cubic GeTe (space group Fm-3m) | DFT-PBE | modulus of rigidity (Hill average) 40.72 GPa | isotropic Young's modulus in the Voigt–Reuss–Hill (VRH) scheme 95.21 GPa | single-crystal elastic constant C11 143.9 GPa | single-crystal elastic constant C12 -0.05 GPa | single-crystal elastic constant C44 27.27 GPa [measured: GeTe (R3m): shear modulus 23.4 GPa (ultrasonic pulse-echo time of flight), Young's modulus 50.9 GPa (resonant ultrasound spectroscopy at room temperature)]
BaCaSn2O6 (space group P4/mmm) | DFT-r2SCAN | lowest ω_opt(Γ) (< 0 if imaginary) -113.5 cm^-1
tetragonal hafnium zirconium titanium oxide Hf2ZrTiO8 (space group I-4), (100) biaxial strain, ε = +1.2% | r2SCAN+D3(BJ) (remark: doubtful) | electron band mass 2.66 m₀
monoclinic VNiP2O8 (space group P2_1/m) | PBE+U | lattice parameter a 4.849 Å | length of lattice vector b 5.874 Å | c 9.841 Å | conventional unit-cell parameter β 91.40 degrees
NbNi3 (space group Pm-3m) | DFT (LDA) | calculated band gap 0.00 eV
trigonal Pt4S3Se5 (space group P3m1), (0001) biaxial strain, ε = -2.4% | r2SCAN+D3(BJ) | strain component in the direction normal to (0001) 5.267 %
InAlP2 (space group P-4m2), -1% biaxial strain in the (001) plane | DFT-PBE | lattice parameter a 4.003 Å | c 5.790 Å | mass per unit volume 3.646 g/cm^3 | mean nearest-neighbor separation 2.434 Å | shortest P–neighbor distance in the first coordination shell 2.395 Å | maximum distance from P to its first-shell neighbors 2.550 Å
AlIn3O6 (space group Cm) | MACE-MPA-0 (machine-learned potential) | mean atomic volume 12.5 Å3/atom
HfZr3Se8 (space group Amm2) | DFT-r2SCAN | mass per unit volume 6.245 g/cm^3 | mean nearest-neighbor separation 2.667 Å | lattice parameter a 4.641 Å | length of lattice vector b 9.210 Å | c 13.49 Å | average Se-site bond length (first coordination sphere) 2.976 Å
orthorhombic zirconium titanium silicide ZrTiSi4 (space group Amm2), (001) biaxial strain, ε = +1% | DFT-PBEsol | D(E) averaged from about 0.2 eV below to about 0.2 eV above E_F 0.244 states/eV per atom | E_strain 2.923 meV/atom | direction-averaged in-plane stress σ_ip (positive for tension) 3.137 GPa
orthorhombic potassium gold arsenide K2AuAs (space group Cmcm), (001) biaxial strain, ε = +1% | DFT-PBEsol | maximum distance from Au to its first-shell neighbors 2.497 Å | strain component in the direction normal to (001) -0.835 %
cubic TiSrO3 (space group Pm-3m), under uniaxial strain of +1% in the [001] direction | DFT-r2SCAN (remark: doubtful) | directional harmonic mean hole mass ⟨1/m_h*⟩⁻¹ 1.164 m₀